DFT results

Crystal; Symmetry; Method; Volume [Å^3/atom]; measured
HgCl; #139; LAK; 29.4; volume 27.35 Å³/atom (diffraction)
marcasite-type RuP2; #58; r²SCAN-L; 14.8; volume 14.42 Å³/atom (diffraction)
Th2S3; Pnma; r2SCAN; 23.5; volume 23.61 Å³/atom (diffraction)
manganosite (MnO); -; revTPSS; 10.7; volume 10.98 Å³/atom (diffraction)